Simulation summary

At the GGA-PBE level, a (10-10) slab of Ru (ruthenium) (~9 Å thick, outermost Ru replaced by Co) shows a density of states within about 0.2 eV of the Fermi level of 1.258 states/eV per atom, a spin polarisation near the Fermi level of 0.88 % and a largest spin moment on one atom of 1.300 μB.
At the r²SCAN level, AlInPSb in P3m1, No. 156 shows a density of states within about 0.2 eV of the Fermi level of 0.029 states/eV per atom.
At the LDA (VWN) level, a sheet of NbSe2 in P63/mmc (4 layers) shows a density of states within about 0.2 eV of the Fermi level of 0.910 states/eV per atom.
According to GGA-PBE, GaInPSb in P3m1, No. 156 has a density of states within about 0.2 eV of the Fermi level of 0.157 states/eV per atom.
At the LDA level, TiBr3 (titanium tribromide) in R-3, No. 148 shows a density of states within about 0.2 eV of the Fermi level of 0.717 states/eV per atom, a spin polarisation near the Fermi level of 99.76 % and a largest spin moment on one atom of 1.056 μB.
At the WC level, ilmenite-type cobalt titanate shows a density of states within about 0.2 eV of the Fermi level of 0.624 states/eV per atom, a spin polarisation near the Fermi level of -99.99 % and a largest spin moment on one atom of 2.471 μB. When it is measured, the ordered moment is 3.08 μB (ilmenite, for Co, 1.5 K, neutron powder diffraction).
At the GGA-PBE level, a (010)-oriented surface of In-Al compound InAl5 in C2/m, No. 12 (18.2 Å thick layer) (remark: doubtful) shows a density of states within about 0.2 eV of the Fermi level of 0.427 states/eV per atom.
According to r2SCAN+SOC, a (111) slab of Th-Tl compound ThTl3 (~11 Å thick, outermost Th replaced by Lu) (remark: doubtful) has a density of states within about 0.2 eV of the Fermi level of 0.661 states/eV per atom.
At the LDA level, a (010) slab of TiSi2 (titanium disilicide) (~8 Å thick, outermost Si replaced by Al) shows a density of states within about 0.2 eV of the Fermi level of 0.690 states/eV per atom.
At the GGA-PBEsol level, a (010)-oriented surface of NbTaAsP in Imm2, No. 44 (6.8 Å thick layer) shows a density of states within about 0.2 eV of the Fermi level of 0.528 states/eV per atom.
At the LDA level, a (311)-oriented surface of AuGe2 (gold germanide) in Fm-3m, No. 225 (9.3 Å thick layer) shows a density of states within about 0.2 eV of the Fermi level of 0.346 states/eV per atom.
According to GGA-PBEsol, a (110)-oriented surface of fcc cobalt (7.5 Å thick layer) has a density of states within about 0.2 eV of the Fermi level of 1.118 states/eV per atom, a spin polarisation near the Fermi level of -73.89 % and a largest spin moment on one atom of 1.872 μB.
According to GGA-PBEsol, a (110)-oriented surface of Pt-Ag-Cu-Zn compound PtAgCuZn in Pmm2, No. 25 (8.9 Å thick layer) has a density of states within about 0.2 eV of the Fermi level of 0.360 states/eV per atom.
At the revPBE level, a (100)-oriented surface of Ni-Fe compound NiFe in C2/m, No. 12 (16.5 Å thick layer) shows a density of states within about 0.2 eV of the Fermi level of 0.985 states/eV per atom, a spin polarisation near the Fermi level of -67.93 % and a largest spin moment on one atom of 2.836 μB.
At the AM05 level, a (11-20)-oriented surface of CoNiSi4 (cobalt nickel silicide) in R-3m, No. 166 (7.5 Å thick layer) shows a density of states within about 0.2 eV of the Fermi level of 0.558 states/eV per atom.
According to WC, a (110)-oriented surface of HfTi2N3 (hafnium titanium nitride) in I4/mmm, No. 139 (8.7 Å thick layer) has a density of states within about 0.2 eV of the Fermi level of 0.461 states/eV per atom.